Au<sub>3</sub>Sn<sub>2</sub>Sb<sub>2</sub> [C2/m], point defect Li<sub>Au</sub> (7-fold site), 1-in-12 replacement by r2SCAN -> cell parameter a 12.91 angstrom, lattice parameter b 4.421 angstrom, cell length c 7.178 angstrom, mean dopant–neighbour distance over the 7 closest atoms 2.836 angstrom, relative change in volume per atom -0.572 %
Sc<sub>2</sub>SnS<sub>4</sub> [P4/mmm] by r2SCAN -> cell parameter a 5.303 angstrom, cell length c 5.316 angstrom
strontium pyrovanadate, thin film exposing the (110) face, ca. 12 Å thick, in the ordered crystal's own setting by PBEsol -> cell parameter a 4.985 angstrom, lattice parameter b 6.138 angstrom, average nearest-neighbor distance 1.829 angstrom, thickness d from the bottommost to the topmost atom 10.15 angstrom
TaWMoN<sub>3</sub> [P3], point defect Ru<sub>Mo</sub>, 1-in-6 replacement by r2SCAN -> cell parameter a 5.146 angstrom, cell length c 2.889 angstrom, relative change in volume per atom 0.380 %
BaGa<sub>4</sub> [I4/mmm] by r2SCAN -> cell parameter a 4.569 angstrom, cell length c 10.72 angstrom; vs experiment: a = 4.566, c = 10.778 Å (powder X-ray diffraction)
ordered In<sub>0.5</sub>Ga<sub>0.5</sub>P<sub>0.25</sub>As<sub>0.75</sub> [Fmm2] by r2SCAN -> cell parameter a 8.215 angstrom, lattice parameter b 8.240 angstrom, cell length c 11.74 angstrom
CaMgPt2Al2 [P-3m1] by r2SCAN -> cell parameter a 4.381 angstrom, cell length c 6.828 angstrom
In<sub>4</sub>NPAs<sub>2</sub> [Pmm2], point defect Sb<sub>P</sub>, 1-in-4 replacement by r2SCAN -> cell parameter a 4.106 angstrom, lattice parameter b 8.301 angstrom, cell length c 5.753 angstrom, mean dopant–neighbour distance over the 4 closest atoms 2.792 angstrom, relative change in volume per atom 1.960 %
Ba<sub>3</sub>RhC<sub>3</sub>N<sub>3</sub> [P6<sub>3</sub>/m], point defect B<sub>C</sub>, 1-in-12 replacement by r2SCAN -> cell parameter a 9.278 angstrom, cell length c 5.821 angstrom, mean distance between the dopant and the closest atom 1.319 angstrom, relative change in volume per atom 0.516 %
ordered SnGe<sub>1.5</sub>Si<sub>0.5</sub>N<sub>4</sub> [Imm2], point defect Bi<sub>Ge</sub> (4-fold site), 1-in-6 replacement by r2SCAN -> cell parameter a 6.016 angstrom, lattice parameter b 6.125 angstrom, cell length c 8.577 angstrom, mean dopant–neighbour distance over the 4 closest atoms 2.162 angstrom, relative change in volume per atom 5.310 %
L21 MnCo<sub>2</sub>Ge, point defect Cu<sub>Mn</sub>, 1-in-8 replacement by r2SCAN -> cell parameter a 5.696 angstrom, mean dopant–neighbour distance over the 8 closest atoms 2.424 angstrom, relative change in volume per atom 0.552 %
Cu2HgSnS4 [I-42m], Cd substituting for Sn, 1 in 5 by r2SCAN -> cell parameter a 5.565 angstrom, cell length c 11.01 angstrom, mean dopant–neighbour distance over the 4 closest atoms 2.518 angstrom, relative change in volume per atom -0.108 %
Ir2InO6 [P-31m] by r2SCAN -> cell parameter a 5.154 angstrom, cell length c 4.556 angstrom
Ti6ZnBi [P-6m2], Pb substituting for Bi, 1 in 6 by r2SCAN -> cell parameter a 5.824 angstrom, cell length c 4.742 angstrom, mean dopant–neighbour distance over the 12 closest atoms 2.914 angstrom, relative change in volume per atom -0.039 %
InGa<sub>6</sub>As<sub>7</sub> [Imm2], point defect Si<sub>As</sub> (site 4 of 4), 1-in-14 replacement by r2SCAN -> cell parameter a 4.035 angstrom, lattice parameter b 28.42 angstrom, cell length c 5.724 angstrom, mean dopant–neighbour distance over the 4 closest atoms 2.397 angstrom, relative change in volume per atom -0.252 %
Sr3V2O8 [R-3m], Ca substituting for Sr (6-fold site), 1 in 12 by r2SCAN -> cell parameter a 5.608 angstrom, cell length c 20.01 angstrom, mean dopant–neighbour distance over the 6 closest atoms 2.484 angstrom, relative change in volume per atom -0.578 %
CaAu<sub>2</sub>Si<sub>2</sub>, thin film exposing the (100) face, thickness t ≈ 11 Å by PBEsol -> cell parameter a 4.306 angstrom, lattice parameter b 9.985 angstrom, average nearest-neighbor distance 2.566 angstrom, thickness d from the bottommost to the topmost atom 8.902 angstrom
cesium nickel fluoride [R3m], point defect Sb<sub>Ni</sub> (site 1 of 2), 1-in-6 replacement by r2SCAN -> cell parameter a 6.178 angstrom, cell length c 24.11 angstrom, mean dopant–neighbour distance over the 6 closest atoms 2.207 angstrom, relative change in volume per atom 9.581 %
ordered Sc<sub>0.75</sub>In<sub>0.25</sub>N [I4/mmm], point defect C<sub>N</sub> (next to 2 In and 4 Sc), x_C = 25% by r2SCAN -> cell parameter a 4.551 angstrom, cell length c 9.351 angstrom, mean dopant–neighbour distance over the 6 closest atoms 2.308 angstrom, relative change in volume per atom 2.666 %
IrIn6 [P4/mmm] by r2SCAN -> cell parameter a 4.585 angstrom, cell length c 8.024 angstrom
silver nitrate [P2<sub>1</sub>2<sub>1</sub>2], point defect Na<sub>Ag</sub>, 1-in-8 replacement by r2SCAN -> cell parameter a 3.842 angstrom, lattice parameter b 6.466 angstrom, cell length c 5.264 angstrom, mean dopant–neighbour distance over the 6 closest atoms 2.399 angstrom, relative change in volume per atom -0.648 %
FrNaH<sub>2</sub> [P4/nmm] by r2SCAN -> cell parameter a 4.554 angstrom, cell length c 9.045 angstrom
chalcopyrite zinc germanium phosphide [I-42d], point defect Ag<sub>Zn</sub>, 1-in-10 replacement by r2SCAN -> cell parameter a 5.471 angstrom, cell length c 10.70 angstrom, mean dopant–neighbour distance over the 4 closest atoms 2.431 angstrom, relative change in volume per atom 0.561 %
YSc4 [I4/m] by r2SCAN -> cell parameter a 7.456 angstrom, cell length c 4.780 angstrom, ρ<sub>calc</sub> 3.359 g/cm3, average nearest-neighbor distance 3.291 angstrom, smallest interatomic separation 3.275 angstrom
ordered Zr<sub>0.5</sub>Ti<sub>0.5</sub>TaN<sub>2</sub> [Pmm2], point defect Nb<sub>Zr</sub>, (001) biaxial strain ε<sub>∥</sub> = -1% (ordered-cell indexing), 1 of 4 sublattice sites by PBEsol -> cell parameter a 2.962 angstrom, lattice parameter b 5.356 angstrom, cell length c 5.203 angstrom, mean dopant–neighbour distance over the 6 closest atoms 2.186 angstrom, relative change in volume per atom -0.623 %
Ba<sub>3</sub>W<sub>2</sub>O<sub>9</sub> [R-3c] by HSE06 -> cell parameter a 10.16 angstrom, cell length c 14.09 angstrom; vs experiment: a = 10.14, c = 13.973 Å (Cs3Tl2Cl9 type, neutron powder diffraction)
LaPd<sub>2</sub>Al<sub>3</sub> [P6/mmm], point defect In<sub>Pd</sub>, 1-in-12 replacement by r2SCAN -> cell parameter a 5.522 angstrom, cell length c 4.278 angstrom, mean dopant–neighbour distance over the 6 closest atoms 2.787 angstrom, relative change in volume per atom 1.496 %
CZTSe [I-42m], point defect Hf<sub>Cu</sub>, 1-in-8 replacement by r2SCAN -> cell parameter a 5.791 angstrom, cell length c 11.53 angstrom, mean dopant–neighbour distance over the 4 closest atoms 2.536 angstrom, relative change in volume per atom 4.538 %
Ca<sub>2</sub>CrN<sub>3</sub> [P-1], point defect Mg<sub>Ca</sub> (site 1 of 2), 1-in-12 replacement by r2SCAN -> cell parameter a 5.519 angstrom, lattice parameter b 5.693 angstrom, cell length c 6.275 angstrom, mean dopant–neighbour distance over the 6 closest atoms 2.410 angstrom, relative change in volume per atom -1.435 %
Hf<sub>3</sub>VO<sub>8</sub> [C2/m], point defect F<sub>O</sub> (site 3 of 3), 1-in-32 replacement by r2SCAN -> cell parameter a 9.500 angstrom, lattice parameter b 6.342 angstrom, cell length c 4.765 angstrom, mean dopant–neighbour distance over the 3 closest atoms 2.238 angstrom, relative change in volume per atom 0.850 %
potassium pyrovanadate [C2/m], point defect Se<sub>O</sub> (site 1 of 3), x_Se = 14.3% by HSE06 (remark: doubtful) -> cell parameter a 10.30 angstrom
Ta<sub>4</sub>Ru<sub>5</sub>Zn [P4/mmm] by r2SCAN -> cell parameter a 3.157 angstrom, cell length c 15.32 angstrom